* AuNiIn (F-43m, #216), using the AuAgIn cell parameters: r2SCAN calculated VBM–CBM gap 0.00 eV
* LuInS$_2$ (R3m, #160): HSE06 calculated VBM–CBM gap 1.39 eV
* alpha-Mg$_2$C$_3$, biaxially strained by -2.4% in the (001) plane: vdW-DF E$_{strained}$ − E$_{unstrained}$ 9.482 meV/atom, direction-averaged in-plane stress σ$_{ip}$ (positive for tension) -4.759 GPa
* Co2Al2PbSi (Imma): PBEsol volume 15.2 A^3/atom
* Ca$_3$Al$_4$Ga$_2$ (P-62m, #189): r2SCAN+rVV10 (remark: doubtful) D(E) averaged from about 0.2 eV below to about 0.2 eV above E$_F$ 0.327 states/eV per atom
* Mg4AuSn (I422): PBEsol volume 21.8 A^3/atom
* Ta$_3$MoO$_6$ (R3, #146), using the V$_3$MoO$_6$ cell parameters: PET-OMat-S (machine-learned potential) (remark: without LO-TO splitting) maximum zone-center phonon frequency (no LO-TO splitting) 653 cm^-1
* Zr$_2$CuAs$_4$ (P-4m2, #115): MACE-MPA-0 (machine-learned potential) formation energy -0.70 eV/atom
* Nb3B4 (Immm), +3% shear strain between [010] and [001]: PBEsol D(E) averaged from about 0.2 eV below to about 0.2 eV above E$_F$ 0.295 states/eV per atom, E$_{strained}$ − E$_{unstrained}$ 7.015 meV/atom, σ$_{shear}$ 7.265 GPa
* Y$_2$In$_2$S (R-3m, #166): PET-MAD-S 1.6 (machine-learned potential) (remark: without LO-TO splitting) maximum zone-center phonon frequency (no LO-TO splitting) 316 cm^-1
* 1T-TaSe2 (P-3m1): r2SCAN+rVV10 volume 22.1 A^3/atom; vs experiment: TaSe2 (P63/mmc): volume 21.75 Å³/atom (diffraction)
* Sc$_4$Se$_3$Te$_3$ (Cm, #8): rVV10 (remark: doubtful) m$_e$* 0.43 m₀
* Ag$_9$Au (P4/mmm, #123): GFN1-xTB (tight binding) volume 19.0 A^3/atom
* B$_7$NP$_6$ (I-4m2, #119): HSE06 lowest optical phonon frequency at Γ (imaginary shown as negative) 92.89 cm^-1
* MgZrF$_6$ (C2/m, #12): r2SCAN (remark: without LO-TO splitting) maximum zone-center phonon frequency (no LO-TO splitting) 656 cm^-1
* CaMg$_5$Se$_6$ (C2/m, #12), (100) in-plane biaxial strain of +1%, no out-of-plane cell relaxation: r2SCAN E$_{strained}$ − E$_{unstrained}$ 2.027 meV/atom, direction-averaged in-plane stress σ$_{ip}$ (positive for tension) 1.480 GPa